Computed values

| Compound | Space group | Case | Functional | Remark | Calculated band gap [eV] | measured |
|---|---|---|---|---|---|---|
| LaYPtZn | Amm2 | - | HSEsol | - | 0.00 | - |
| AuAgZn2 | Fm-3m | on the lattice of ScAgZn2 | HSE06 | - | 0.00 | - |
| B4 MgSe | - | +1% biaxial strain in the (0001) plane | LDA | - | 2.23 | unstrained MgSe (zincblende, F-43m): band gap = 4.0 eV |
| trigonal LaAl$_2$Si$_2$ | P$\bar{3}$m1 | - | vdW-DF-cx | - | 0.00 | - |
| trigonal Ga$_2$NAs | P3m1 | +1% biaxial strain in the (0001) plane, other dimensions held | HISS | - | 0.00 | - |
| trigonal VTa$_3$Nb$_2$C$_3$ | P3m1 | - | MS2 | - | 0.00 | - |
| cubic SrTiIrGa | F$\bar{4}$3m | - | HSE06 | - | 0.99 | - |
| orthorhombic In$_4$AlPAs$_4$ | Imm2 | +3% uniaxial strain along [100] | GGA-PBEsol | doubtful: the gap is so narrow that the bands may be crossed or inverted | 0.07 | - |
| orthorhombic Li$_3$TaSe$_2$Te$_2$ | Cmm2 | -0.75% uniaxial strain along [010] | rVV10 | - | 2.00 | - |
| tetragonal MnGaGe | P4/nmm | - | PBEsol+SOC | - | 0.00 | - |
| hexagonal SiSn | P$\bar{6}$m2 | at 2 GPa | B1WC | - | 0.90 | - |
| tetragonal Ba$_3$Sc$_2$Cu$_2$O$_5$S$_2$ | I4/mmm | - | HSE06 | - | 2.99 | band gap = 3.27 eV (powder, diffuse reflectance) |